Calculated properties

## Zr$_3$O (P6$_3$22)
r2SCAN meta-GGA results
lattice constant a: 5.652 Å
lattice constant c: 5.197 Å
density: 6.691 g/cm³
mean distance to the nearest neighbour: 2.274 Å
shortest distance from O to its first shell of neighbours: 2.274 Å
longest distance from O to its first shell of neighbours: 2.274 Å
lab value: Zr3O (P6322): a = 5.617, c = 5.185 Å (powder, doped, neutron diffraction)

## Sc$_2$SiSe (R$\bar{3}$m), -1.5% axial strain in the [11$\bar{2}$0] direction
MS-PBEl results
density of states within about 0.2 eV of the Fermi level: 0.211 states/eV per atom
mean Fermi velocity: 5.296 10⁵ m/s

## Y$_2$Co$_5$P$_2$ (P4/mmm), biaxially strained by -3% in the (001) plane
SevenNet-0 (machine-learned potential) results
energy relative to the unstrained cell: 6.733 meV/atom
mean in-plane stress, positive in tension: -3.174 GPa

## ε-TaN (P$\bar{6}$2m), +2.4% shear, axes [1$\bar{1}$00] and [11$\bar{2}$0]
DFT-LDA results
calculated band gap: 0.0 eV
lab value: unstrained TaN (ε, hexagonal, P-62m): band gap 0 eV (a metal, no gap)

## CePt (Cmcm)
DFT-LDA results
density of states within about 0.2 eV of the Fermi level: 3.080 states/eV per atom
mean Fermi velocity: 1.267 10⁵ m/s
spin polarisation near the Fermi level: 42.65 %
largest spin moment on one atom: 0.329 μB

## Cu$_2$SrGeS$_4$ (I$\bar{4}$2m)
HSE06 hybrid DFT results
calculated band gap: 2.1 eV
lab value: Cu2SrGeS4 (trigonal): band gap 2.8 eV

## Co$_2$NiCu$_3$ (P3m1)
EAM (force field) results
shear modulus (Hill average): 60.38 GPa
Young's modulus (Hill average): 158.5 GPa
elastic constant C11: 242.3 GPa
elastic constant C12: 120.5 GPa
elastic constant C13: 71.10 GPa
elastic constant C33: 261.0 GPa

## HfTaTi$_2$O$_8$ (C2/m), biaxially strained by +4.5% in the (001) plane
MS-B86bl results
net moment: 0.1 μB per atom

## TiRuSi (Pnma), +1% uniaxial strain along [010]
HSE12s results
calculated band gap: 0.0 eV

## BaCeFe$_2$O$_6$ (P4/mmm)
SevenNet-l3i5 (machine-learned potential) results
bulk modulus: 134 GPa

## Ni$_4$ZnGaN$_2$ (P$\bar{6}$m2)
r2SCAN meta-GGA results
volume: 10 Å³ per atom

## In$_4$NAs$_2$Sb (P$\bar{4}$m2)
r2SCAN meta-GGA results
calculated band gap: 0.0 eV

## Mg4Zn2Se5Te (P3m1)
PET-MAD-S 1.6 (machine-learned potential) results
bulk modulus: 48 GPa

## PtPd$_3$Fe$_4$ (I4/mmm), FM ordering
DFT (PBEsol) results
density of states within about 0.4 eV of the Fermi level: 0.742 states/eV per atom
spin polarisation near the Fermi level: -51.12 %
largest spin moment on one atom: 2.871 μB

## Y2PdMn3In4 (P-4m2)
r2SCAN meta-GGA results
volume: 22 Å³ per atom

## MgZrSe$_2$ (P6$_3$/mmc)
MACE-MPA-0+D3(BJ) (machine-learned potential) results
volume: 20 Å³ per atom

## C10H10Cl6IN2P (C2/m)
r²SCAN+D4 results
volume: 15 Å³ per atom

## C$_{34}$H$_{28}$N$_4$ (C2/m)
r²SCAN+D3(BJ) results
remark: doubtful: two programs disagree under rVV10
lattice constant b: 6.658 Å
lab value: b = 6.837 Å (single crystal, 296 K, single-crystal X-ray diffraction, on the paper's own axes)

## CdHgZn2S4 (Fmm2)
r2SCAN meta-GGA results
volume: 22 Å³ per atom

## CrPS$_2$ (C2/m)
HSE12s results
net moment: 0.0 μB per atom

## TiMnIr$_6$ (P$\bar{6}$m2)
SevenNet-0 (machine-learned potential) results
remark: without LO-TO splitting
top optical phonon: 225 cm⁻¹

## Sr2CuO2ClBr (I4mm)
MACE-MPA-0 (machine-learned potential) results
lowest optical phonon at the zone centre (negative if imaginary): 68.67 cm⁻¹

## C6H6N2OS2 (P21)
r²SCAN+D3(BJ) results
energy of formation: -0.1 eV per atom

## Ag$_5$Sn (R32)
PET-OMat-S (machine-learned potential) results
shear modulus (Hill average): 21.42 GPa
Young's modulus (Hill average): 58.81 GPa
elastic constant C11: 103.1 GPa
elastic constant C12: 67.48 GPa
elastic constant C13: 57.99 GPa
elastic constant C33: 120.2 GPa